Calculated properties

crystal; space group; system; theory; remark; result; experimental value
baddeleyite-type TiO2; No. 14; -; PET-OMAD-S (machine-learned potential); -; bulk modulus 199 GPa; bulk modulus = 304 GPa (powder, X-ray diffraction at 15-42 GPa)
cubic AlP; -; (001) biaxial strain, ε = +1%; GGA-PBEsol; without LO-TO splitting; highest zone-center phonon frequency 431 cm⁻¹; unstrained AlP (zincblende, F-43m): zone-centre TO phonon = 54.5 meV
α-Ca; -; (001) biaxial strain, ε = -4.5%; LDA; -; "resistivity times mean free path, ρλ (in the basal plane) 14.38 10⁻¹⁶ Ω m²; resistivity times mean free path, ρλ (along c) 16.14 10⁻¹⁶ Ω m²"; -
rutile-type RuO2; -; keeping the RhO2 lattice; GGA-PBEsol; -; resistivity at 300 K 41.2 μΩ cm; unstrained RuO2 (P42/mnm): resistivity = 28 μΩ cm (295 K)
ZrSiC2; No. 186; -; r²SCAN; -; mean electron effective mass 0.50 electron masses; -
ScCuS2; No. 156; +0.8% uniaxial strain parallel to [0001]; GGA-PBEsol; -; volume 17.6 Å³ per atom; unstrained ScCuS2 (P3m1): volume = 18.40 Å³/atom (diffraction)
rock-salt ScAs; Fm-3m; -; PW91; -; density of states within about 0.2 eV of the Fermi level 0.131 states/eV per atom; -
BN; No. 216; (110) biaxial strain, ε = +2%; GW (G0W0 from PBE); -; computed smallest direct gap 10.39 eV; BN (hexagonal (layered), P63/mmc): smallest direct gap = 6.42 eV (film, 300 K, photocurrent excitation spectroscopy)
SrS; Fm-3m; on the lattice of CaS; GGA-PBE; -; hole mass (harmonic mean over directions) 0.457 m_e; -
zinc-blende CdS; No. 216; (111) biaxial strain, ε = -1.5%; GGA-PBE; -; volume 25.4 Å³ per atom; unstrained CdS (F-43m): volume = 24.81 Å³/atom (diffraction)
LiPN2; I-42d; -1% uniaxial strain along [100]; r²SCAN; doubtful; hole mass (harmonic mean over directions) 1.257 m_e; -
InGa2P2As; No. 156; -; GGA-PBE; -; mean electron effective mass 0.04 electron masses; -
CaC2; No. 139; -; GGA-PBEsol; -; mean electron effective mass 0.43 electron masses; -
WMoCuAl5; No. 123; -; r²SCAN; without LO-TO splitting; highest zone-center phonon frequency 400 cm⁻¹; -
zinc-blende CdSe; F-43m; +1.6% biaxial strain in the (001) plane; GW (G0W0 from PBE); -; computed band gap 1.16 eV; unstrained CdSe (zincblende, F-43m): band gap = 1.67 eV
hexagonal close-packed Ru; -; -; GFN1-xTB (tight binding); -; lowest optical phonon at the zone centre (negative if imaginary) 158.0 cm⁻¹; -